Computed values

| Compound | Symmetry | expt. | Method | Cell volume per atom [A^3/atom] |
|---|---|---|---|---|
| orthorhombic RbAuSe | Cmcm | volume 31.76 Å³/atom (diffraction) | hybrid DFT (HSE06) | 35 |